Fe₂CTe [Pmc2₁, no. 26] by PBEsol -> magnetic moment 0.22 Bohr magnetons per atom
ordered Hg₀.₅Zn₀.₅S₀.₅Te₀.₅ [P3m1, no. 156] by SevenNet-0 (machine-learned potential) -> min. optical phonon freq. at Γ (imag. as negative) 44.78 1/cm
Zn4InScO7 [P63/mmc], on the lattice of Zn4InGaO7 by PBE -> avg. NN distance r_NN 1.981 angstrom, ⟨d_NN⟩ (Sc site, 5-fold coordination) 2.002 angstrom
B₄C₂Ge [R3m, no. 160], pressurized to 3 GPa by r²SCAN -> atomic volume 8.4 Å³/atom
MoSeTe, isolated sheet, isotropic in-plane strain of +1.2% by LDA -> min. optical phonon freq. at Γ (imag. as negative) 136.5 1/cm
ordered Sn₀.₃₁₂₅Ge₀.₆₈₇₅ [Pmm2, no. 25], (010)-plane biaxial strain: +1.5% by PBEsol -> electronic density of states near the Fermi level (within about 0.4 eV) 0.085 states/eV per atom, E(ε) − E(0) 4.280 meV atom⁻¹, average of the two in-plane principal stresses (tension taken as positive) 1.678 GPa
W₄TaGeSi₉ [I4mm, no. 107] by PET-OMAD-S (machine-learned potential) -> atomic volume 13.7 Å³/atom
SnPb2Se2Te [P3m1] by LDA -> calculated E_gap 0.15 eV
pyrite-type platinum diantimonide [Pa3̄, no. 205] by MACE-MPA-0 (machine-learned potential) -> G_H 47.11 GPa, VRH Young's modulus 120.9 GPa, single-crystal elastic constant C11 172.5 GPa, single-crystal elastic constant C12 52.92 GPa, single-crystal elastic constant C44 40.14 GPa, Voigt-Reuss-Hill Poisson ratio ν_VRH 0.283 [measured: C11 260 GPa (pyrite, single crystal, 298 K, ultrasonic pulse-echo), C12 68 GPa (pyrite, single crystal, 298 K, ultrasonic pulse-echo), C44 59 GPa (pyrite, single crystal, 298 K, ultrasonic pulse-echo)]
ordered Ga₀.₅Al₀.₅Bi [P4̄m2, no. 115] by PET-OMAD-S (machine-learned potential) -> G_H 19.53 GPa, VRH Young's modulus 50.63 GPa, single-crystal elastic constant C11 71.25 GPa, single-crystal elastic constant C12 20.34 GPa, single-crystal elastic constant C13 32.82 GPa, single-crystal elastic constant C33 57.97 GPa
ordered Ba₀.₅Ca₀.₅MnO₃ [P6̄m2, no. 187] by PBE -> magnetic moment 0.60 Bohr magnetons per atom
ZrSi5Ge6 [C2] by PBEsol (remark: without LO-TO splitting) -> highest-frequency Γ mode without LO–TO splitting 387 1/cm
Mn₂CdSiO₆ [P3̄m1, no. 164] by PBEsol (remark: not the ground state) -> atomic volume 10.9 Å³/atom
Al₂CuRu [P4/mmm, no. 123] by SevenNet-0 (machine-learned potential) -> min. optical phonon freq. at Γ (imag. as negative) 103.0 1/cm
copper(I) sulfide [P4₃2₁2, no. 96], ε_[110] = -0.5%, uniaxial by r²SCAN (remark: doubtful) -> harmonic average of the effective mass of holes over crystal directions 1.012 m_0 [measured: Cu2S (P21/c): hole mass 1.82 m_e (2.2e+19 carriers per cm³, 300 K, undoped)]
2H graphite (carbon), (0001)-plane biaxial strain: -1.6% by rev-vdW-DF2 -> lattice parameter a 2.426 angstrom, c lattice constant 6.617 angstrom, ρ 2.365 g/cm3, avg. NN distance r_NN 1.401 angstrom, smallest first-neighbour distance of carbon 1.401 angstrom, distance from carbon to the furthest atom in its first coordination sphere 1.401 angstrom [measured: unstrained C (graphite, P63/mmc): a = 2.461, c = 6.708 Å (288 K, X-ray diffraction); unstrained C (hexagonal diamond, P63/mmc): density 3.51 g/cm³ (theoretical density)]
Ir₃LaSi₂ [P6/mmm, no. 191] by PBEsol -> enthalpy of formation -0.96 eV per atom
MnSr₂P₂O₉ [P2₁/m, no. 11] by PBE+U -> atomic volume 13.2 Å³/atom
ordered Ta₀.₅Nb₀.₅WO₄ [Pm, no. 6] by r²SCAN -> enthalpy of formation -2.37 eV per atom
perovskite KZnF3 [Pm-3m], -0.75% uniaxial strain along [001] by PBE -> atomic volume 14.0 Å³/atom [measured: unstrained KZnF3 (Pm-3m): volume 13.29 Å³/atom (diffraction)]
NbTiZrN₃ [Imm2, no. 44], ε_[100] = -2.25%, uniaxial by PET-OMAD-S (machine-learned potential) -> atomic volume 10.5 Å³/atom
silver(I,III) oxide [P4₂/mmc, no. 131] by RPBE -> single-crystal elastic constant C13 77.67 GPa, single-crystal elastic constant C33 173.7 GPa, single-crystal elastic constant C44 7.44 GPa, Voigt-Reuss-Hill Poisson ratio ν_VRH 0.438, aggregate compressional wave velocity V_P 3.975 km/s, S-wave velocity of the polycrystalline material 1.318 km/s
MoNbSe₄, isolated sheet, isotropic in-plane strain of +0.75% by MACE-MPA-0 (machine-learned potential) -> E(ε) − E(0) 1.072 meV atom⁻¹, mean in-plane 2D stress (positive = tensile) 0.686 N/m
cobalt monosilicide [Fm3̄m, no. 225] by SevenNet-0 (machine-learned potential) -> structural energy difference relative to the P213 form 535.5 meV atom⁻¹
ordered W₀.₅Mo₀.₅O₃ [P2₁/m, no. 11], (001)-plane biaxial strain: -1% by PBEsol -> lattice parameter a 3.924 angstrom, b 5.249 angstrom, c lattice constant 10.70 angstrom, ρ 5.663 g/cm3, avg. NN distance r_NN 1.818 angstrom, smallest first-neighbour distance of oxygen 1.719 angstrom
Fe₆Ta₇ [R3̄m, no. 166], NSP calculation by PBE -> calculated E_gap 0.00 eV
ordered Si₀.₅Sn₀.₅ [C222, no. 21] by MACE-MPA-0 (machine-learned potential) -> enthalpy of formation 0.30 eV per atom
ordered Rb₀.₅K₀.₅BiO₂ [C2, no. 5] by PBE -> enthalpy of formation -1.37 eV per atom
PbHgSTe [R3m, no. 160], with the lattice vectors of CdPbSTe by PBEsol -> avg. NN distance r_NN 2.889 angstrom, ⟨d_NN⟩ (Hg site, 6-fold coordination) 2.904 angstrom
vacancy-ordered double perovskite cesium tin(IV) chloride [Fm3̄m, no. 225], [001] axis strained by +2.4%, remaining dimensions unchanged by LDA -> CBM effective mass 0.45 m_0
ordered Sn₀.₂₅Si₀.₇₅ [P4̄m2, no. 115] by PBEsol (remark: without LO-TO splitting) -> highest-frequency Γ mode without LO–TO splitting 454 1/cm
L10 PtCo by CHGNet 0.3.0 (machine-learned potential) -> min. optical phonon freq. at Γ (imag. as negative) 79.08 1/cm